DFT results

crystal & space group & system & experiment & functional & remark & result \\
\hline
Li₂Ba₄SrGa₂P₄H₂S₂ & #14 & - & - & r2SCAN with the gap of HSE06, with independent particles & - & film's extinction coefficient k at 248 nm 1.52; film's refractive index n at 248 nm 2.56 \\
aluminum antimonate & #60 & - & - & DFT (r2SCAN) & - & shear modulus 150 GPa; Young's modulus 371 GPa \\
CuScS₂ & #62 & - & - & r2SCANh & - & magnetic moment 0.00 μB/atom \\
TiAuIn & F-43m & temperature: 600, bands: hse06, carriers: electrons, doping: 19 & - & AMSET without the carriers' screening of phonons (r2SCAN's bands fitted to HSE06's, with spin-orbit coupling) & - & mobility of electrons at 600 K by AMSET 94 cm²/(V s); mobility of electrons at 600 K by AMSET along the second-best axis 94 cm²/(V s); share of polar phonons in the pure crystal's scattering of electrons at 600 K 94 %; rate at which polar phonons scatter electrons in the pure crystal at 600 K 22.8 per ps; mobility with 10¹⁹ electrons per cm³ at 600 K by AMSET 75 cm²/(V s); conductivity with 10¹⁹ electrons per cm³ at 600 K by AMSET 121 S/cm \\
hexagonal tungsten bronze-type aluminium fluoride(110) slab & - & - & - & DFT (r2SCAN) & may be polar & surface energy 2.76 J/m2 \\
Cu₂TiTe₃ & #59 & - & - & hybrid DFT (HSE06) & - & theoretical band gap 0.97 eV \\
BaNiC₂ & #76 & temperature: 600, bands: hse06, carriers: electrons, doping: 19 & - & strained cells' stresses (r2SCAN+rVV10) & - & longitudinal modulus, as AMSET was given it 158 GPa \\
AgCuZnAlSe₄ & #82 & - & - & r2SCAN+rVV10 & - & shear modulus 15 GPa; Young's modulus 42 GPa \\
BeSc2S4 & Fd-3m & - & - & GW (G0W0 from r2SCAN) & - & theoretical band gap 1.97 eV \\
SiB₈O₈F₁₂(1̄12) slab & #1 & - & - & DFT (r2SCAN) & - & surface energy 0.12 J/m2 \\
K₄Tl₈La₄SeS₁₁ & #6 & - & - & r2SCAN+rVV10 & - & density 5.30 g/cm³; energy above competing phases 31 meV/atom; cohesive energy 4.11 eV/atom \\
CdI2-type iridium ditelluride & - & - & IrTe2 (C2/m): band gap 0 eV (a metal, no gap) & vdW-DF-cx & - & theoretical band gap 0.00 eV \\
zinc blende mercuric sulfide & - & - & - & r2SCAN+rVV10 & - & magnetic moment 0.00 μB/atom \\
MgNiRhAl₅ & #157 & - & - & DFT (r2SCAN) & - & magnetic moment 0.00 μB/atom \\
Fe₃Pd₂ & #123 & - & - & G0W0 from PBEsol & - & lifetime of electrons at 2 eV by G0W0 from PBEsol 3.0 fs; inelastic mean free path of electrons at 2 eV by G0W0 from PBEsol 1.1 nm; inelastic mean free path of electrons at 5 eV by G0W0 from PBEsol 1.2 nm; lifetime of holes at 2 eV by G0W0 from PBEsol 3.0 fs; inelastic mean free path of holes at 2 eV by G0W0 from PBEsol 0.6 nm; ratio of majority to minority electrons' paths at 2 eV by G0W0 from PBEsol 24.8 \\
Au₄Ge₃ & #141 & - & - & DFT (r2SCAN) & - & theoretical band gap 0.00 eV \\
Cu3Ge2Sb & P63/mmc & - & - & DFT (r2SCAN) & - & shear modulus 31 GPa; Young's modulus 83 GPa \\
Ag₂BiZn₂AlTe₂O₁₂ & #142 & - & - & DFT (r2SCAN) & - & volume 12.7 Å³/atom \\
LuInS2 & R-3m & - & - & r2SCAN+rVV10 & - & magnetic moment 0.00 μB/atom \\
SrCa₆Pd₃O₁₂ & #5 & gap: own, wavelength: 193, period: 100, width: 30, height: 150 & - & Meep, on r2SCAN & - & wire-grid extinction ratio at 193 nm 9.7 dB; wire-grid transmittance at 193 nm 33 % \\
ScZrH6 & Pm-3 & - & - & DFT (r2SCAN) & - & bulk modulus 129 GPa \\
LuGa₂Al & #63 & - & - & DFT (r2SCAN) & - & density 7.74 g/cm³; energy above competing phases 11 meV/atom; cohesive energy 3.86 eV/atom; states at Fermi level 0.26 per eV per atom \\
LaSiO & P-3m1 & - & - & r2SCAN, with independent particles & - & film's extinction coefficient k at 193 nm 1.97; film's refractive index n at 193 nm 1.60; thickness for an optical density of 3 at 193 nm 55 nm \\
TlHg2Cl5 & P21/m & - & - & r2SCAN+rVV10 & - & density 5.97 g/cm³; energy above competing phases 19 meV/atom; cohesive energy 2.24 eV/atom \\